{"compound": "Tl2MnFCl3", "space_group": "Immm", "method": "HSE06", "remark": "not the ground state", "calculated band gap [eV]": 2.92}
{"compound": "GdNbO4 (gadolinium orthoniobate)", "space_group": "C2/c", "system": "uniaxial strain ∥ [010]: +2%", "method": "r2SCAN", "calculated band gap [eV]": 4.09, "experiment": "unstrained GdNbO4 (monoclinic fergusonite, C2/c): band gap 4.93 eV (powder, UV-vis diffuse reflectance)"}
{"compound": "WCoFe6", "space_group": "Fmmm", "method": "HISS", "calculated band gap [eV]": 0.00}
{"compound": "hexagonal mercury monoxide", "method": "DSH", "calculated band gap [eV]": 3.25, "experiment": "HgO (Pnma): band gap 2.2 eV (at an unstated temperature)"}
{"compound": "FePd4Au", "space_group": "Pmmm", "system": "↑↓↑↓ spin order", "method": "HSE06", "calculated band gap [eV]": 0.00}
{"compound": "Nb4CoNi3Si4", "space_group": "Pm", "method": "mBEEF", "calculated band gap [eV]": 0.00}
{"compound": "InAl3As3P", "space_group": "Amm2", "method": "mTASK", "calculated band gap [eV]": 2.23}
{"compound": "C26H12Se8", "space_group": "P-1", "method": "rVV10", "calculated band gap [eV]": 1.45}
{"compound": "SbGa3Se4Te2", "space_group": "Cm", "system": "uniaxial strain ∥ [100]: +1.6%", "method": "HSE06", "calculated band gap [eV]": 1.41}
{"compound": "RbNiO6I", "space_group": "P312", "system": "at 1.5 GPa", "method": "PBEsol+U", "calculated band gap [eV]": 1.71}
{"compound": "Cu2ZnGeSTe3", "space_group": "Cm", "system": "+2.4% biaxial strain in the (001) plane, other dimensions held", "method": "HSE06", "remark": "doubtful", "calculated band gap [eV]": 0.45}
{"compound": "ordered PtGe1.5Si0.5", "space_group": "Aem2", "method": "PBEsol", "calculated band gap [eV]": 0.00}
{"compound": "NbSiC2", "space_group": "R3m", "system": "at the lattice parameters of TiSiC2", "method": "HSE06", "calculated band gap [eV]": 0.00}
{"compound": "InGa3PAs2Sb", "space_group": "P1", "method": "LDA", "calculated band gap [eV]": 0.00}
{"compound": "ordered Sn0.375Ge0.25Si0.375", "space_group": "P3m1", "system": "at 3 GPa", "method": "HSE06", "calculated band gap [eV]": 0.00}
{"compound": "Rb2ZrI3Br3", "space_group": "R-3m", "system": "at 3 GPa", "method": "DD-r2SCANH", "calculated band gap [eV]": 3.17}
{"compound": "body-centered cubic metallic silver", "system": "uniaxial strain ∥ [001]: +2.4%", "method": "optB88-vdW", "calculated band gap [eV]": 0.00, "experiment": "unstrained Ag (Fm-3m): band gap 0 eV (a metal, no gap)"}
{"compound": "ZnN", "space_group": "F-43m", "system": "at the lattice parameters of CoN", "method": "rSCAN", "calculated band gap [eV]": 0.00}
{"compound": "Si5CSn4", "space_group": "R3m", "method": "LDA", "calculated band gap [eV]": 0.00}
{"compound": "MgTl2HfTe4", "space_group": "I-42m", "method": "r2SCAN50", "calculated band gap [eV]": 3.49}
{"compound": "MgHf4N5", "space_group": "Immm", "system": "at the lattice parameters of MgTi4N5", "method": "r2SCAN+SOC", "calculated band gap [eV]": 0.00}
{"compound": "CuPt2IrAl4", "space_group": "Cmmm", "method": "r2SCAN", "calculated band gap [eV]": 0.00}
{"compound": "ordered As2S1.5Te1.5", "system": "freestanding sheet, strained -1.5% along both in-plane axes", "method": "LDA", "calculated band gap [eV]": 0.78}
{"compound": "NbNi", "space_group": "P4/mmm", "system": "on the lattice of NbPd", "method": "r2SCAN-L", "calculated band gap [eV]": 0.00}
{"compound": "CuIn4AlTe8", "space_group": "P-42m", "system": "at the lattice parameters of CuGa4AlTe8", "method": "HSE06", "calculated band gap [eV]": 0.49}
{"compound": "Ag2CdGeS3Te", "space_group": "P1", "method": "HSE06", "calculated band gap [eV]": 1.02}
{"compound": "HfCo2Sn", "space_group": "Fm-3m", "system": "at the lattice parameters of TiCo2Sn", "method": "rSCAN", "calculated band gap [eV]": 0.00}
{"compound": "ScRhGe", "space_group": "P-62m", "system": "uniaxial strain ∥ [11-20]: +0.8%", "method": "HSE06", "calculated band gap [eV]": 0.00}
{"compound": "ordered Zr0.5Ti0.5O2", "space_group": "Pmmm", "system": "uniaxial strain ∥ [010]: +1.2%", "method": "PBE0", "calculated band gap [eV]": 4.14, "experiment": "unstrained Zr0.5Ti0.5O2 (alloy, Pbcn): band gap 3.65 eV (diffuse reflectance at room temperature)"}
{"compound": "In2AlGa2P4As", "space_group": "Cm", "system": "uniaxial strain ∥ [100]: -1.2%", "method": "PBEsol", "calculated band gap [eV]": 1.07}
{"compound": "MoPdTe4", "space_group": "P21/c", "method": "r2SCAN", "calculated band gap [eV]": 0.00}
{"compound": "PdAl2", "space_group": "Fm-3m", "method": "HSEsol", "calculated band gap [eV]": 0.00}